First-principles data

Zn₄Ag₃ in #139 by HISS → atomic volume 15.8 Å^3/atom
PtTe2 in Pnnm by optB86b-vdW → atomic volume 26.0 Å^3/atom; vs measured: PtTe2 (P-3m1): volume = 24.43 Å³/atom (diffraction)
PtZn2 in P-3m1 by r²SCAN → atomic volume 14.6 Å^3/atom
YNiAl₂ in #123 by BEEF-vdW → atomic volume 18.0 Å^3/atom